r²SCAN+D4 run on CdI (100) surface (space group #12) finished: VBM depth below vacuum = 5.35 eV
r²SCAN+rVV10 run on alpha-Cl3CsPb finished: V/N = 35.6 A^3/atom [experimental value: volume 35.22 Å³/atom (diffraction)]
r²SCAN+rVV10 run on Cl6SnZn (space group #149) finished: magnetic moment = 0.00 μ_B/atom
r2SCAN run on IrLaSi (110) surface (space group #198) finished: γ_surf = 1.38 J/m²